compound & space group & case & theory & remark & V/N [A^3/atom] & measured \\
\hline
SrCu$_2$O$_4$ & I4$_1$/a, tetragonal & - & DFT-PBEsol & - & 11.9 & - \\
Cs2ScRuO6 & Fm-3m & - & DFT (LDA) & - & 13.3 & - \\
InAl$_6$P$_7$ & R3m, rhombohedral & - & GFN1-xTB (tight binding) & - & 22.2 & - \\
Cd$_2$ZnS$_2$Se & P3m1, trigonal & - & DFT-r2SCAN & - & 24.5 & - \\
Li$_3$YBi$_2$ & P-3m1, trigonal & - & SevenNet-0 (machine-learned potential) & - & 23.0 & - \\
SiGe$_5$O$_{12}$ & Cm, monoclinic & P = 4.5 GPa & rigid-ion Morse (force field) & - & 13.2 & - \\
Nb3Si2 & P4/mbm & -0.8% biaxial strain in the (100) plane & DFT-PBEsol & - & 15.4 & - \\
CdAuGa & Pnma, orthorhombic & - & DFT-PBEsol & - & 18.6 & - \\
CuAl$_3$As$_2$Se$_2$ & P-4m2, tetragonal & - & DFT-PBEsol & - & 22.1 & - \\
NbRu$_3$O$_8$ & C2/m, monoclinic & P = 20 GPa & WC & doubtful: it relaxed to a cell whose proportions differ from the given one's by over 8% & 9.8 & - \\
HMnOF & Cmc2$_1$, orthorhombic & - & DFT-PBEsol & - & 10.8 & - \\
tin(II) fluoride & P4/nmm, tetragonal & - & DFT-r2SCAN & - & 14.8 & SnF2 (P212121): volume 18.11 Å³/atom (diffraction) \\
mu-Nb$_6$Fe$_7$ & - & - & DFT-r2SCAN & - & 14.5 & - \\
MnNi$_2$In$_3$ & P4/mmm, tetragonal & - & DFT-HSE06 & - & 16.7 & - \\
Ni5Ag3 & Cmmm & - & DFT-r2SCAN & - & 13.0 & - \\
In3Ga4AlAs8 & Pm & +1% biaxial strain in the (010) plane & DFT-PBEsol & - & 25.1 & - \\
antimony selenoiodide & Pnma, orthorhombic & - & DFT (LDA) & - & 29.5 & volume 31.15 Å³/atom (diffraction) \\
LiHfRhSn & F-43m, cubic & - & DFT-HSE06 & - & 16.2 & - \\
Au$_2$CuZrTe$_4$ & I-42m, tetragonal & - & DFT-r2SCAN & - & 30.4 & - \\
C$_3$H$_8$ClNO$_4$ & P2$_1$/c, monoclinic & - & SevenNet-l3i5+D3(BJ) (machine-learned potential) & - & 8.9 & volume 9.71 Å³/atom (293 K, diffraction) \\
In$_2$Ga$_5$PSb$_6$ & R3m, rhombohedral & P = 0.5 GPa & optPBE-vdW & - & 30.5 & - \\
K$_2$SBr$_3$Cl$_3$ & Fmm2, orthorhombic & - & SevenNet-0 (machine-learned potential) & doubtful: it relaxed to a cell whose proportions differ from the given one's by over 8% & 30.2 & - \\
LiZrCoSi & P-43m & - & MACE-MPA-0 (machine-learned potential) & - & 13.4 & - \\
SnH3Cl & Cmc21 & - & rVV10 & - & 16.9 & - \\